Simulation summary

Al16Ir7Ti6 (space group Fm-3m) | optB88-vdW (remark: doubtful) | average DOS within approximately ±0.4 eV of the Fermi level: 0.532 states/eV per atom
Sr2SiS4 (space group Ama2), neutral Li interstitial, 28-atom cell | MS-PBEl | calculated widest gap in the density of states around EF: 3.013 eV | calculated HOMO-LUMO gap: 0.443 eV; vs expt.: undoped Sr2SiS4 (monoclinic P21/m): band gap = 4.35 eV (powder, diffuse reflectance)
MoCrB (space group P4/nbm) | PBEsol | average volume per atom: 10.6 Å³/atom
ordered Sc2In0.5Ga0.5N (space group P-6m2), sulfur on the nitrogen site (SN), 1/8 substitution | r2SCAN+SOC | substitution energy: 0.71 eV
Tl5InS4 (space group C2/m) | rev-vdW-DF2 | calculated Eg (direct): 1.143 eV
Al5Pd4Mn(110) surface (space group P4/mmm), film thickness 8.5 Å | HSE06 (remark: doubtful) | spin polarisation near the Fermi level: 0.83 %
AlCuPt2 (space group P4/mmm), silicon on the aluminum site (SiAl), x_Si = 25% | LDA | average DOS within approximately ±0.4 eV of the Fermi level: 0.224 states/eV per atom
orthorhombic nickel germanide (space group Pnma) | LDA | average DOS within approximately ±0.2 eV of the Fermi level: 0.296 states/eV per atom
Ti2Zr2N3(001) surface (space group C2/m), film thickness 15.3 Å | PBEsol | surface energy γ: 2.21 J/m2
BiScPb2O6 (space group R-3) | PBEsol | average volume per atom: 14.0 Å³/atom
Mg3Zn8Al (space group R3m), Ga substituting for Al, 1 in 4 | r2SCAN | lattice parameter a: 5.136 Å | unit-cell parameter c: 25.04 Å | doped-site bond distance d_avg, averaged over the 16 nearest neighbours: 3.044 Å | change in average atomic volume: 0.324 %
Sn2NbBa3O9 (space group P-3m1) | SevenNet-0 (machine-learned potential) | bulk modulus B: 105 GPa
Pt2PdAl (space group Fmmm), neutral Pd-on-Pt antisite (12-fold site), 32-atom cell, from the pure elements | PET-OMAD-S (machine-learned potential) | formation energy E_f: 0.09 eV
YScCu (space group I4mm), (110) surface, 11.7 Å film | PBEsol | surface energy γ: 1.15 J/m2
Rh2V(010) surface (space group Pnma), film thickness 8.1 Å | r2SCAN | workfunction: 4.83 eV
MoF5 (space group C2/c) | LDA | calculated widest gap in the density of states around EF: 3.376 eV | calculated HOMO-LUMO gap: 0.032 eV
CdCsAs, thin film exposing the (100) face, thickness: approx. 9 Å, indexing: ordered cell, substitution: Sb for outermost As | HSE06 | electron affinity (EA): 2.30 eV
ZrNbIr10 (space group C2/m) | BEEF-vdW | average volume per atom: 15.3 Å³/atom
BiMg5 (space group R32) | TM | average DOS within approximately ±0.2 eV of the Fermi level: 0.480 states/eV per atom
NiTi3(001) surface (space group Cmcm), film thickness 6.1 Å | PBEsol | surface energy γ: 2.16 J/m2
RhSm (space group Pm-3m), neutral vacancy on the rhodium sublattice (VRh), supercell of 32 atoms | PBEsol | mean radial displacement of the defect's first coordination shell (positive outward): -0.010 Å | maximum host-atom displacement Δr_max: 0.035 Å
Nb3IrPt2 (space group P4/mmm), (101) surface, 10.9 Å film | HSE06 | calculated band gap: 0.00 eV
ordered Ta0.5Nb0.5WCo6 (space group P3m1), neutral tantalum-on-cobalt antisite (TaCo) (next to 8 Co, 1 Nb and 3 W), supercell of 48 atoms | r2SCAN | average DOS within approximately ±0.4 eV of the Fermi level: 0.648 states/eV per atom | spin polarisation near the Fermi level: -14.63 % | net magnetic moment of the simulation cell (spin only): 17.39 μ_B | maximum atom-resolved spin moment: 0.899 μ_B
AlPt6Mg (space group P4/mmm), neutral platinum-on-aluminum antisite (PtAl), 32-site supercell, all Δμ = 0 relative to the elemental phases | MACE-MPA-0 (machine-learned potential) | formation energy E_f: 2.75 eV
GaAgPt2 (space group P4/mmm), germanium on the gallium site (GeGa), 1/8 substitution | BLYP (remark: doubtful: it includes the strain energy of another functional's geometry) | substitution energy: 1.15 eV
TiRu4Si2Ge (space group Pmmm) | PBEsol | Debye temperature (elastic): 485.1 K
Al3ZnTi2 (space group P63/mmc) | r2SCAN | average DOS within approximately ±0.4 eV of the Fermi level: 0.606 states/eV per atom
KO (space group Cmce), (110) surface, 4.8 Å film | r2SCAN+D3(BJ)-ATM | electron affinity (EA): 0.54 eV
Pb3SnSSe3 (space group Amm2), neutral Se interstitial, 32-atom cell, from the pure elements | r2SCAN | formation energy E_f: 1.39 eV
Pt2Y7Se2(010) surface (space group Imm2), film thickness 15.1 Å | HSE06 | workfunction: 3.59 eV
germanium diarsenide (space group Pbam), isolated sheet, 2 ML | r2SCAN+D3(BJ)-ATM | ionization energy: 5.14 eV
GeCr2VSeS5 (space group P1) | PBEsol | E_form: -0.61 eV per atom